First-principles data

compound & space group & case & experimental value & method & result \\
\hline
VO₅As (010) surface & #5 & - & - & band alignment in G0W0 (on r2SCAN's bands) & ionization energy (G0W0) 10.15 eV; G0W0 electron affinity of the most stable surface 6.29 eV \\
CrBeO₄ (100) surface & #82 & - & - & band alignment in G0W0 (on r2SCAN's bands) & ionization energy (G0W0) 10.27 eV; G0W0 electron affinity of the most stable surface 5.22 eV \\
LiSO₃Cl (001) surface & #12 & - & - & band alignment in G0W0 (on r2SCAN's bands) & ionization energy (G0W0) 10.06 eV; G0W0 electron affinity of the most stable surface 1.34 eV \\
AlOCl (001) surface & #59 & - & - & band alignment in G0W0 (on r2SCAN's bands) & ionization energy (G0W0) 10.24 eV; G0W0 electron affinity of the most stable surface 1.24 eV \\
VInO₄-V (010) surface & - & - & - & band alignment in G0W0 (on r2SCAN's bands) & ionization energy (G0W0) 7.72 eV; G0W0 electron affinity of the most stable surface 4.77 eV \\
InSbO₄ (011) surface & #14 & - & - & band alignment in G0W0 (on r2SCAN's bands) & ionization energy (G0W0) 9.42 eV; G0W0 electron affinity of the most stable surface 6.15 eV \\
BiO₄N (010) surface & #54 & - & - & band alignment in G0W0 (on r2SCAN's bands) & ionization energy (G0W0) 9.96 eV; G0W0 electron affinity of the most stable surface 5.06 eV \\
GeAsSe (001) surface & #52 & - & - & band alignment in G0W0 (on r2SCAN's bands) & ionization energy (G0W0) 6.61 eV; G0W0 electron affinity of the most stable surface 4.06 eV \\
ZrNa₂Cl₆ (0001) surface & #148 & - & - & band alignment in G0W0 (on r2SCAN's bands) & ionization energy (G0W0) 9.98 eV; G0W0 electron affinity of the most stable surface 3.42 eV \\
defect chalcopyrite ZnGa2Se4 & I-4 & (100) surface & - & band alignment in G0W0 (on r2SCAN's bands) & ionization energy (G0W0) 7.57 eV; electron affinity from one-shot GW 4.64 eV \\
PdZn₃Na₂Cl₁₂ (0001) surface & #162 & - & - & band alignment in G0W0 (on r2SCAN's bands) & ionization energy (G0W0) 9.61 eV; G0W0 electron affinity of the most stable surface 5.54 eV \\
InZn₂AgS₄ (102) surface & #82 & - & - & band alignment in G0W0 (on r2SCAN's bands) & ionization energy (G0W0) 7.01 eV; G0W0 electron affinity of the most stable surface 4.74 eV \\
HgInGaS4 & I-4 & (100) surface & - & band alignment in G0W0 (on r2SCAN's bands) & ionization energy (G0W0) 7.97 eV; G0W0 electron affinity of the most stable surface 5.28 eV \\
TiLi₂TeO₆ (010) surface & #34 & - & - & band alignment in G0W0 (on r2SCAN's bands) & ionization energy (G0W0) 9.17 eV; G0W0 electron affinity of the most stable surface 4.31 eV \\
ZrLi₂I₆ (0001) surface & #148 & - & - & band alignment in G0W0 (on r2SCAN's bands) & ionization energy (G0W0) 7.65 eV; G0W0 electron affinity of the most stable surface 4.27 eV \\
columbite-type SnO₂ (110) surface & - & - & SnO2 (rutile, P42/mnm): ionisation energy = 8.5 eV, electron affinity = 4.5 eV (approximate, from conduction band minimum versus vacuum) & band alignment in G0W0 (on r2SCAN's bands) & ionization energy (G0W0) 9.29 eV; G0W0 electron affinity of the most stable surface 5.61 eV \\